Simulation summary

| formula | space group | case | experiment | functional | result |
|---|---|---|---|---|---|
| rhombohedral GeBi2Te4 | R-3m | ε_biax = -3% in the (0001) plane | unstrained GeBi2Te4 (R-3m): volume 29.61 Å³/atom (diffraction) | r2SCAN+rVV10 | average volume per atom 31.5 Å³/atom |
| hexagonal Zr3Mo2Si3 | P6_3/mcm | - | - | revTPSS | calculated E_gap 0.00 eV |